Simulation summary

Within PBE0, SiSn (space group P-6m2) (-2.4% biaxial strain in the (0001) plane) is found to have a calculated smallest direct gap of 1.777 eV.
cubic InP (space group F-43m) was studied in GW (G0W0@PBE), where its calculated smallest direct gap equals 1.178 eV. Measurements on it find a band gap of 1.35 eV (300 K).
Within WC, MgAl2O4 spinel (space group Fd-3m) (under 4.5 GPa pressure) is found to have a calculated smallest direct gap of 5.460 eV.
Within LDA, TlInS2-III (remark: doubtful: the gap is so narrow that the bands may be crossed or inverted) is found to have a calculated smallest direct gap of 1.060 eV. As measured, TlInS2 (monoclinic layered, C2/c) has a smallest direct gap of 2.28 eV (300 K, optical measurements).
Within PBEsol, cubic BAs (space group F-43m) (under 5 GPa pressure) is found to have a calculated smallest direct gap of 3.301 eV. When BAs (zinc blende, F-43m) at ambient pressure is measured, the smallest direct gap is 4.12 eV (300 K, spectroscopic ellipsometry).
CaCd2P2 (space group P-3m1) was studied in GW (G0W0@PBE), where its calculated smallest direct gap equals 1.436 eV. Experimentally, it has a band gap of 1.58 eV (powder, photoluminescence).
Within PBEsol, AlInN2 (space group R-3m) is found to have a calculated smallest direct gap of 2.279 eV. Measurements on Al0.5In0.5N (alloy, wurtzite, P63mc) find an optical gap of 2.56 eV (film, sputtered on sapphire, degenerate n-type 10^20-10^21 cm-3, Burstein-Moss shifted).
Ag2SiO3 (space group Cmcm) was studied in PBEsol, where its calculated smallest direct gap equals 0.979 eV.
BN (space group P-6m2) (under 3 GPa pressure) was studied in PBE0, where its calculated smallest direct gap equals 6.478 eV. Measurements on BN (hexagonal (layered), P63/mmc) find a smallest direct gap of 6.42 eV (film, 300 K, photocurrent excitation spectroscopy).
Within LDA, cubic SrF2 (space group Fm-3m) (-2.4% equibiaxial strain in (001)) is found to have a calculated smallest direct gap of 7.011 eV.
Within mBJ, AlBN2 (space group P3m1) (-1.2% biaxial strain in the (10-10) plane) is found to have a calculated smallest direct gap of 6.093 eV.
Within HSE06@PBE, YTlTe2 (space group R-3m) is found to have a calculated smallest direct gap of 1.887 eV.
Within HSEsol, TiSiC2 (space group R3m) (+0.75% equibiaxial strain in (0001)) is found to have a calculated smallest direct gap of 2.234 eV.
Within HSE06@PBE, GeC (space group R-3m) (+2.4% uniaxial strain along [0001]) is found to have a calculated smallest direct gap of 2.688 eV.
Within rSCAN, perovskite CsCdF3 (-1% equibiaxial strain in (001)) is found to have a calculated smallest direct gap of 5.444 eV.
Within HSE06, ScAuC (space group P63mc) is found to have a calculated smallest direct gap of 0.525 eV.
Within HSE06@PBE, MgCdSe2 (space group P-4m2) is found to have a calculated smallest direct gap of 2.378 eV.
Within GW (G0W0@PBE), NaCl-type KI (under 2 GPa pressure) is found to have a calculated smallest direct gap of 6.295 eV. In the lab, KI (B1 (NaCl-type), Fm-3m) at ambient pressure shows a band gap of 6.2 eV.
Within HSE06@PBE, AlNbO4 (space group C2/c) is found to have a calculated smallest direct gap of 4.909 eV.
Within PBE, MgGeN2 (space group R3m) (-1.5% equibiaxial strain in (0001)) is found to have a calculated smallest direct gap of 0.155 eV. In the lab, MgGeN2 (Pna21) shows a band gap of 4.28 eV (film, optical transmittance).
rock-salt BaS (space group Fm-3m) was studied in GW (G0W0@PBE), where its calculated smallest direct gap equals 3.621 eV. Experimentally, BaS (Fm-3m) has a smallest direct gap of 3.94 eV (NaCl structure, 2 K, at X).
Al2AsSb (space group P-4m2) (-2% equibiaxial strain in (001)) was studied in HSE03, where its calculated smallest direct gap equals 1.239 eV.
Within GW (G0W0@PBE), C (space group Fd-3m) (+1.6% uniaxial strain along [001]) is found to have a calculated smallest direct gap of 7.178 eV. When unstrained C (diamond, Fd-3m) is measured, the smallest direct gap is 7.3 eV (Γ25'v to Γ15c).
Within PBEsol, Be2C (space group Fm-3m) is found to have a calculated smallest direct gap of 4.132 eV.